Computed values

According to LDA+U, a neutral O interstitial in NiCO5 [P1] (35-atom cell) has a maximum atom-resolved spin moment of 1.674 μ_B.

According to HISS, an ultrathin sheet of PbMn₂Br₆ (lead manganese bromide) [C2/m] (1-layer) has a maximum atom-resolved spin moment of 4.698 μ_B.

According to hybrid DFT (HSE06), the Ir-Co-Pt compound IrCo₂Pt [P4/nmm] (remark: doubtful: the result may owe much to the strain of another method's geometry) has a maximum atom-resolved spin moment of 2.276 μ_B.

According to DFT (LDA), VMoO₅ (vanadium molybdenum oxide) [P4/n] (remark: doubtful: the moment doesn't fit the electron count, so bands are partly filled on this k-mesh) has a maximum atom-resolved spin moment of 0.563 μ_B. In the lab, it shows an ordered moment of 0.41 μB (for V, 2 K, neutron powder diffraction).

According to r²SCAN+rVV10, V2WMoTe8 [P3m1] has a maximum atom-resolved spin moment of 1.249 μ_B.

According to DFT-PBEsol, an ultrathin sheet of NiCuC₄N₄ has a maximum atom-resolved spin moment of 0.633 μ_B.

According to r²SCAN+rVV10, a Ni_Bi center in eulytite (Bi₄Si₃O₁₂) (1/8 substitution) has a maximum atom-resolved spin moment of 1.796 μ_B.

According to AM05+U, Li₂US₃ (lithium uranium sulfide) [C2/m] has a maximum atom-resolved spin moment of 2.142 μ_B.

According to TM, ScZnCrO4 [Imma] has a maximum atom-resolved spin moment of 2.722 μ_B.

At the hybrid DFT (HSE06) level, a (10-10) slab of NaTl₂CrCl₆ (sodium thallium chromium chloride) [P-3m1] (11.9 Å thick film) shows a maximum atom-resolved spin moment of 2.870 μ_B.

At the BEEF-vdW level, NiBi₂PtO₆ (nickel bismuth platinum oxide) [R3] shows a maximum atom-resolved spin moment of 1.481 μ_B.

At the rVV10 level, a sheet of CrPd2O6 [C2/m] (2 layers) shows a maximum atom-resolved spin moment of 1.780 μ_B.

According to DFT (LDA), a neutral V_Mg center in ordered Mg₀.₂₅Zn₀.₇₅O [I4/mmm] (40-atom host supercell) has a maximum atom-resolved spin moment of 0.000 μ_B.

At the WC level, MnAuO₃ (manganese gold oxide) [P-1] (remark: not the ground state) shows a maximum atom-resolved spin moment of 3.592 μ_B.

At the GAM level, an ultrathin sheet of VPtSe₄ (vanadium platinum selenide) shows a maximum atom-resolved spin moment of 1.450 μ_B.

According to hybrid DFT (HSE06), thortveitite-type Mn₂As₂O₇ (110) (10.4 Å thick film) (remark: not the ground state; doubtful: the result may have an error that comes from the set-up or the analysis) has a maximum atom-resolved spin moment of 4.482 μ_B.